| formula | symmetry | case | theory | remark | result | lab value |
|---|---|---|---|---|---|---|
| GeWO₅ | Pm | on the lattice of SnWO5 | GGA-PBE | doubtful | near-Fermi-level density of states (DOS, window half-width ≈ 0.2 eV) 0.072 states/eV per atom | - |
| ordered In₀.₅Ga₀.₅Sb | Ima2 | - | PET-OMAD-S+D3(BJ) (machine-learned potential) | - | Hill-averaged shear modulus G_H 23.11 GPa; E_Hill 60.02 GPa; Γ-point frequency of the computational cell's topmost phonon branch 211.6 cm⁻¹; total energy with respect to the P4̄m2-ordered phase 3.484 meV atom⁻¹; Poisson's ratio (Hill) 0.299; H_V (empirical estimate) 3.489 GPa | - |
| ordered W₀.₁₂₅Mo₀.₈₇₅N | P3m1 | - | MS2 | - | near-Fermi-level density of states (DOS, window half-width ≈ 0.4 eV) 0.386 states/eV per atom | - |
| Zn₂HgCdS₄ | P3m1 | +2% biaxial strain in the (10-10) plane, other dimensions held | Stillinger-Weber (force field) | - | strain energy E_s 9.511 meV atom⁻¹; avg. in-plane stress (+ = tension) 3.184 GPa | - |
| TaLiO₃ | Pnma | - | SevenNet-l3i5+D3(BJ) (machine-learned potential) | - | relative energy E_rel (reference: Cmcm structure) -102.8 meV atom⁻¹ | - |
| LiCsH₂O₂ | Pm | - | GGA-PBE | doubtful: it includes the strain energy of another functional's geometry | formation enthalpy -1.3 eV/atom | - |
| Co₆FeMn | P4/mmm | - | PET-OMat-S (machine-learned potential) | - | V/N 11 Å^3/atom | - |
| NbVBa₂O₆ | P4/mmm | - | MS2 | - | near-Fermi-level density of states (DOS, window half-width ≈ 0.2 eV) 0.232 states/eV per atom; spin polarisation of the electronic states near the Fermi level 83.22 % | - |
| BaAl2SnO6 | P4/mmm | - | GGA-PBEsol | - | formation enthalpy -2.4 eV/atom | - |
| GaS | P-6m2 | - | PBE+D3 | - | calculated minimum direct band gap 1.340 eV | GaS (P63/mmc): smallest direct gap = 2.92 eV (modulated reflectance at room temperature) |
| TaTi₃Si₄ | Pmmm | - | GGA-PBE | - | near-Fermi-level density of states (DOS, window half-width ≈ 0.2 eV) 0.612 states/eV per atom | - |
| Al₂NP | R3m | -0.5% uniaxial strain along [1-100] | r²SCAN | without LO-TO splitting | highest Γ-point phonon frequency 662 cm⁻¹ | - |
| wurtzite InAs | - | on the lattice of InP | GGA-PBE | - | Hill-averaged shear modulus G_H 22.87 GPa; E_Hill 62.63 GPa; elastic stiffness coefficient c11 113.1 GPa; elastic stiffness coefficient c12 70.35 GPa; elastic stiffness coefficient c13 54.70 GPa; elastic stiffness coefficient c33 132.8 GPa | unstrained InAs (F-43m): shear modulus = 28 GPa, Young's modulus = 74 GPa |
| Al3NPSb | P3m1 | - | GGA-PBEsol | - | calculated band-gap energy 0.0 eV | - |
| Hf₃VS₄Se₄ | P3̄m1 | - | PBE+D3(BJ) | - | calculated band-gap energy 0.0 eV | - |
| β-SnSe | Cmcm | -3% uniaxial strain along [100] | rev-vdW-DF2 | - | strain energy E_s 4.618 meV atom⁻¹; uniaxial stress (tension positive) -1.812 GPa | - |